cubic magnesium orthogermanate (Fd-3m), C_{O} center, on 1 of 32 sublattice sites | r2SCAN+rVV10 | net spin moment of the cell 2 μB | largest spin moment on one atom 1.090 μB
α-Ga4GeO8, Mo_{Ga} center (4-fold site), Mo doping level: 8.33% | HISS | computed widest gap near the Fermi level 3.001 eV | computed gap between filled and empty levels 2.169 eV | net spin moment of the cell 1 μB | largest spin moment on one atom 0.588 μB
monoclinic RuFeP4 (ruthenium iron phosphide) (P2/m) | GGA-PBEsol | bulk modulus 202 GPa
monoclinic ScTi5N6 (scandium titanium nitride) (C2/m) | r2SCAN meta-GGA | density of states within about 0.4 eV of the Fermi level 0.387 states/eV per atom
rhombohedral KRhSe2 (potassium rhodium selenide) (R-3m), Ca_{K} center, on 1 of 7 sublattice sites | r2SCAN meta-GGA | lattice constant a 3.881 Å | lattice constant c 20.65 Å | mean distance from the doped site to its 6 nearest neighbours 3.088 Å | change in volume per atom -1.853 %
tetragonal NaLi2CrO4 (sodium lithium chromium oxide) (I-42m), neutral Li_{Cr} center, pure-element reservoirs, 32-atom supercell | r2SCAN meta-GGA | defect formation energy 7.50 eV
cristobalite-type germanium dioxide (P41212) | GGA-PBEsol | volume 14.9 Å³ per atom [experiment: GeO2 (P42/mnm): volume = 9.23 Å³/atom (diffraction)]
tetragonal intermetallic AgIn4 (I4/mmm) | GGA-PBEsol (remark: doubtful) | density of states within about 0.4 eV of the Fermi level 0.399 states/eV per atom
monoclinic HgAgPS4 (Pc), neutral P_{Hg} center, simulation box of 28 atoms | r2SCAN meta-GGA | net spin moment of the cell 1 μB | largest spin moment on one atom 0.213 μB
tetragonal intermetallic FeIr4ZnGa2 (P4/mmm) | r2SCAN meta-GGA | largest spin moment on one atom 3.441 μB
trigonal HfZr2SnS8 (hafnium zirconium tin sulfide) (P3m1), Sb_{S} center (site 1 of 8), on 1 of 24 sublattice sites | r2SCAN+D3(BJ) | lattice constant a 3.665 Å | lattice constant c 23.86 Å | mean distance from the doped site to its 3 nearest neighbours 2.893 Å | change in volume per atom 1.933 %
tetragonal Ba2RbCsAsSb (P4mm) | GGA-PBEsol | energy of mixing from Cs2Ba2AsSb and Rb2Ba2AsSb in the P4mm structure 0.742 meV/atom
tetragonal intermetallic Nb2VAu2 (I4/mmm) | r2SCAN meta-GGA | lattice constant a 3.307 Å | lattice constant c 15.35 Å
trigonal copper(I) iodide (P-3m1), nanosheet, 1-layer-thick film | HISS+SOC | electron affinity 2.12 eV [experiment: CuI (F-43m): electron affinity = 3 eV]
CaSc2MoO6 (R3) | mBEEF | largest spin moment on one atom 1.690 μB
Ga3AlP2Sb2 (R3m) | r2SCAN meta-GGA | energy of formation -0.30 eV per atom
cation-ordered rock-salt lithium orthoniobate, Mo_{Nb} center, on 1 of 4 sublattice sites | GGA-PBEsol | substitution energy 3.37 eV
tetragonal AgPd23Cu8B4 (silver palladium copper boride) (P4mm) | HSE06 hybrid DFT | density of states within about 0.4 eV of the Fermi level 0.278 states/eV per atom
4Hb-tantalum diselenide | r2SCAN+D3(BJ)-ATM+SOC | density of states within about 0.4 eV of the Fermi level 0.517 states/eV per atom
(0 0 1) tetragonal intermetallic Zr2Nb surface (P4/nmm), 11.3 Å thick | optB88-vdW | work function 3.54 eV
AlGa3S2Se4 (P1) | r2SCAN meta-GGA | density 4.213 g/cm³ | mean distance to the nearest neighbour 2.295 Å | lattice constant a 6.623 Å | lattice constant b 6.624 Å | lattice constant c 6.753 Å | mean distance from Ga to its 4 nearest neighbours 2.391 Å
H-type La2Si2O7 (P-1), Lu substituting for La (site 1 of 4), 1 in 8 | HSE06 hybrid DFT | computed widest gap near the Fermi level 6.665 eV | computed gap between filled and empty levels 6.665 eV
(11-20) rhombohedral intermetallic Mg2Pd4AuBi surface (R-3m), 11.3 Å thick | GGA-PBEsol | computed band gap 0.00 eV
chloromagnesite (magnesium chloride), nanosheet, 4-layer slab | HLE16 | electron affinity 2.61 eV